1. tetragonal Hg2Cd2ZnTe5 (space group I-4m2), Kr(i) defect: r2SCAN+rVV10 (remark: for that concentration alone, with the framework broken) binding energy of one added Kr atom -1.54 eV
2. cubic PaNi4Pt(110) slab (space group F-43m): BEEF-vdW, on RPBE's structures adsorption energy of H by BEEF-vdW -0.58 eV, adsorption energy of S by BEEF-vdW -2.45 eV, adsorption energy of H less that of S by BEEF-vdW 1.88 eV
3. Ni3Ir2 (space group C2/m): r²SCAN shear modulus 128 GPa, Young's modulus 334 GPa
4. triclinic Ni6O7 (space group P-1): r2SCAN+U shear modulus 93 GPa, Young's modulus 237 GPa
5. trigonal CuZn3 (space group P3m1): r²SCAN volume 13 Å³ per atom
6. B11 ZrAg: r²SCAN share of the equilibrium shape on {001} 17.5 %
7. monoclinic NaAu9Zn3 (space group C2/m): r²SCAN magnetic moment 0.0 μB per atom
8. rhombohedral Ti8O13(21-34) slab (space group R-3): r²SCAN surface energy 0.9 J/m²
9. orthorhombic Ta3AlN(001) slab (space group Cmcm): r²SCAN surface energy 2.3 J/m²
10. Fe8(AsO4)(PO4)7 (space group P1): r2SCAN+U calculated least direct gap 3.11 eV, calculated band gap with spin-orbit coupling 3.08 eV
11. orthorhombic ScGe (space group Cmcm): r²SCAN formation energy -0.9 eV per atom
12. rhombohedral Ta2Mo2O11 (space group R-3m): r2SCAN+D4 (remark: without LO-TO splitting) highest zone-center phonon 1060 cm⁻¹
13. orthorhombic Hf8RuTe6(012) slab (space group Pmmn): r²SCAN work function 3.7 eV
14. cubic Ba2BiInO6 (space group Fm-3m): r²SCAN volume 15 Å³ per atom
15. GaRhF6 (space group R-3), temperature: 300: Boltzmann equation in PET-MAD, on a structure that the potential relaxed and DFT didn't mean lattice thermal conductivity at 300 K by the Boltzmann equation in a learned potential 16.37 W/(m K), lattice thermal conductivity in its best direction at 300 K by the Boltzmann equation in a learned potential 20.21 W/(m K), lattice thermal conductivity in its worst direction at 300 K by the Boltzmann equation in a learned potential 14.45 W/(m K), ratio of the best direction's lattice thermal conductivity to the worst's at 300 K by the Boltzmann equation in a learned potential 1.40, mean lattice thermal conductivity with one isotope of each element at 300 K by the Boltzmann equation in a learned potential 16.40 W/(m K), mean width of the phonons, as a share of their frequency, at 300 K by the Boltzmann equation in a learned potential 1.80 %
16. L12 Pt3In (space group Pm-3m): r2SCAN+rVV10 magnetic moment 0.0 μB per atom
17. monoclinic Hf3TiN2 (space group C2/m): r²SCAN magnetic moment 0.0 μB per atom
18. ZnAuInSe3 (space group Cm): r2SCAN+rVV10 density 6.64 g/cm³, energy above competing phases 99 meV/atom, cohesive energy 3.19 eV/atom, states at Fermi level 0.01 per eV per atom
19. NaSmGeO4 (space group Pnma): HSE formation energy -2.5 eV per atom
20. orthorhombic CsDyZnSe3(010) slab (space group Cmcm): r2SCAN+rVV10 (remark: 4f levels left out) ionization energy 3.0 eV
21. monoclinic CoNi3Si4(012) slab (space group P21/m): r²SCAN adsorption energy of H2O by r2SCAN -0.65 eV, adsorption energy of NH3 by r2SCAN -1.18 eV, adsorption energy of H2O less that of NH3 by r2SCAN 0.524 eV
22. rhombohedral GdPt5Sb(01-15) slab (space group R-3): r²SCAN work function 4.6 eV
23. orthorhombic LaNi(010) slab (space group Cmcm), spin-restricted: r²SCAN work function 2.3 eV
24. orthorhombic NaGe2N3 (space group Cmc21): HSE calculated band gap 4.0 eV
25. tetragonal TlAgTe2 (space group P4/nmm): r²SCAN volume 30 Å³ per atom; vs experimental value: TlAgTe2 (I-4m2): volume = 29.23 Å³/atom (diffraction)
26. cubic DyRh3B (space group Pm-3m): r²SCAN formation energy -0.9 eV per atom
27. Cu2InAlSe4 (space group I-4): HSE calculated least direct gap 1.47 eV, calculated band gap with spin-orbit coupling 1.39 eV
28. monoclinic Mg31NbC48 (space group Cm): r2SCANh (remark: the magnetic order is undecided) largest atomic moment 0.38 μB, magnetisation 0.01 T
29. triclinic AgZn3GaS5(01-1) slab (space group P1): r²SCAN surface energy 0.5 J/m²
30. Cu2CdGeTe4 (space group I-42m), neutral Te vacancy: r2SCAN+rVV10 change of the net moment by a vacancy 0.00 μB
31. tetragonal Ho2NiAl8(001) slab (space group P4/mmm), spin-restricted: r²SCAN surface energy 1.3 J/m²
32. Ag2SiS3 (space group P21/c): HSE calculated least direct gap 2.69 eV, calculated band gap with spin-orbit coupling 2.52 eV, density 4.25 g/cm³, energy above competing phases -1 meV/atom; vs experimental value: density = 4.3988 g/cm³ (monoclinic, calculated from X-ray cell)